Compound & Symmetry & Method & Volume [A^3/atom] & lab value \\
\hline
LiNbO3 (lithium metaniobate) & C2/c, monoclinic & r2SCAN meta-GGA & 12.0 & LiNbO3 (R3c): volume 10.62 Å³/atom (293 K, diffraction) \\
lithium aluminum gallium oxide (Li3Al2GaO6) & C2/m, monoclinic & DFT (PBEsol) & 8.3 & - \\
HfO2 (hafnium dioxide) & P-3m1, trigonal & DFT-LDA & 13.4 & HfO2 (P21/c): volume 11.53 Å³/atom (diffraction) \\
zeta-niobia & - & MACE-MPA-0 (machine-learned potential) & 12.8 & volume 11.91 Å³/atom (diffraction) \\
WSSe & R3m, rhombohedral & PBE+D3(BJ) & 18.6 & - \\
KTaO3 (potassium tantalum oxide) & P4mm, tetragonal & DFT (PBEsol) & 12.7 & KTaO3 (Pm-3m): volume 12.69 Å³/atom (298 K, diffraction) \\
Sc3InGaN5 & Cm & DFT (PBE) & 11.5 & - \\
CoPdPtNi & Pm & DFT (PBEsol) & 12.8 & - \\